Calculated properties

MS1 run on InSb2Se3 (space group P-3m1), neutral Sb vacancy (3-fold site), 48-atom cell finished: calculated HOMO-LUMO gap = 0.000 eV
PBEsol+D3 run on RbHgSbSe3 (space group P2_1/c, #14) finished: calculated E_gap = 1.19 eV [observed: optical gap = 1.7 eV (roughly, at an unstated temperature, by diffuse reflectance)]
r2SCAN meta-GGA run on CoAl5 (space group P3m1, #156) finished: electronic density of states near the Fermi level (within about 0.4 eV) = 0.403 states/eV per atom, spin polarization near the Fermi level = -19.41 %, highest spin magnetic moment among all atomic sites = 1.023 μB
HSE06 hybrid DFT run on Ba2ThAg2Se5(010) surface (space group C2/m, #12), 6.5 Å slab finished: calculated minimum direct band gap = 1.786 eV
DFT-LDA run on CdTlN3O6 (space group R3, #146), Se_O (site 1 of 2), 4.17% Se substitution finished: calculated max. energy gap near EF = 1.218 eV, calculated HOMO-LUMO gap = 1.218 eV
DFT (PBEsol) run on UCu2As2(11-20) surface (space group P-3m1, #164), 8.0 Å slab finished: electronic density of states near the Fermi level (within about 0.2 eV) = 1.139 states/eV per atom, spin polarization near the Fermi level = 98.09 %, highest spin magnetic moment among all atomic sites = 2.106 μB
rev-vdW-DF2 run on MgSn3O4 (space group I4mm, #107), atomically thin sheet, number of layers: 1 (remark: doubtful: differences from other cells or methods may come from unequal k-meshes, smearings or other settings) finished: orientationally averaged effective hole mass (harmonic average) = 2.649 mₑ
DFT (PBEsol) run on Ba2DySbO6 (space group Fm-3m, #225) finished: unit-cell parameter a = 8.411 angstrom [observed: a = 8.431 Å (cubic)]
PET-OMat-S (machine-learned potential) run on Nb2W2Mo3 (space group C2/m) finished: bulk modulus K = 241 GPa
DFT (PBEsol) run on RbSnCl2I (space group P-1), neutral Cl vacancy, 30-atom cell finished: net spin magnetisation per cell = 1 μB, highest spin magnetic moment among all atomic sites = 0.164 μB
HISS run on Sr3CaS4(110) surface (space group P4/mmm, #123), 5.9 Å slab finished: calculated E_gap = 4.24 eV
r2SCAN meta-GGA run on Zr4NiCu (space group I422, #97), Nb_Zr, substitution level 1/16 finished: unit-cell parameter a = 6.562 angstrom, unit cell dimension c = 5.137 angstrom, average bond length at the dopant site (15 nearest neighbors) = 3.136 angstrom, atomic volume change ΔΩ/Ω0 = -1.111 %
HISS+SOC run on Sr2ZnPBi(010) surface (space group P2_1/m, #11), 8.9 Å slab finished: electron affinity = 2.99 eV
r²SCAN+SOC run on Zr3SiO(100) surface (space group Cmcm, #63), 5.2 Å slab (remark: doubtful: it includes the strain energy of another functional's geometry) finished: γ_surf = 1.98 J/m²
OFR2 run on γ-MoNi3(001) surface, 4.4 Å slab (remark: doubtful: it includes the strain energy of another functional's geometry) finished: γ_surf = 2.29 J/m²
SevenNet-l3i5+D3(BJ) (machine-learned potential) run on NaLiCO3 (space group P63/mmc) finished: ω_max(Γ) of the simulation cell = 1453 1/cm
r2SCAN meta-GGA run on MgCd3STe3 (space group R3m, #160), Va_Te^{0} (next to 1 Cd and 3 Mg), 32-atom simulation cell, with respect to the elemental phases finished: formation enthalpy = 3.47 eV
HSE06 hybrid DFT run on ThNp3O4Se4 (space group I4mm) (remark: doubtful) finished: calculated E_gap = 0.00 eV
r2SCAN meta-GGA run on Ca2RhIn3 (space group P6_3/mmc, #194) finished: unit-cell parameter a = 5.938 angstrom, unit cell dimension c = 9.155 angstrom, mass density = 6.266 g/cm³, mean nearest-neighbour distance = 2.988 angstrom, minimum nearest-neighbour distance = 2.840 angstrom
DFT (PBEsol) run on RbK5As2 (space group P3m1) finished: bulk modulus K = 14 GPa
r²SCAN+SOC run on Mo2PtC(10-10) surface (space group P-3m1, #164), 5.0 Å slab finished: γ_surf = 2.21 J/m²
r²SCAN+SOC run on BeTlCl3(001) surface (space group C2/m, #12), 10.5 Å slab finished: ionization energy = 7.32 eV
rVV10 run on WHfTe4 (space group Cm, #8) finished: formation energy per atom = -0.23 eV per atom
DFT (PBEsol) run on Sc2AsSe (space group R-3m) finished: bulk modulus K = 90 GPa